Simulation summary

Experimentally, F3Sb (Ama2) has a volume of 16.76 Å³/atom (diffraction). We ran GGA-PBEsol on orthorhombic F3Sb (Cmcm, orthorhombic) (remark: doubtful: two programs disagree under PBEsol) and found that its volume is 14.3 Å³ per atom. When orthorhombic AgAl3 (Pmmm, orthorhombic) is calculated with HISS, the calculated band gap is 0.00 eV. We ran PBEsol+DMFT on tetragonal Mn2ScSi2 (I4/mmm, tetragonal) (with the lattice vectors of ErMn2Si2) and found that its largest lasting moment of a d shell in the paramagnet is 1.913 μB and its largest instantaneous moment of a d shell is 2.590 μB. When trigonal CGeSi (P3m1, trigonal) (-3% strain along [0001], no Poisson relaxation) is calculated with r²SCAN, the density of states within about 0.2 eV of the Fermi level is 0.165 states/eV per atom, the energy relative to the unstrained cell is 13.63 meV/atom and the uniaxial stress, positive in tension is -10.38 GPa. When hexagonal MoN2 (P-6m2, hexagonal) (under 8 GPa pressure) is calculated with PBEsol+DMFT, the calculated band gap is 1.13 eV. We ran HSE on Cd2HgZnSe3S (Pmm2) and found that its volume is 26.6 Å³ per atom. When rhombohedral C2CsInS6 (R-3, rhombohedral) is calculated with HSE, the calculated smallest direct gap is 2.038 eV. We ran PBEsol+SOC on VS2 (R3m) (-3.6% uniaxial strain along [1-100]) and found that its net moment is 0.22 μB per atom.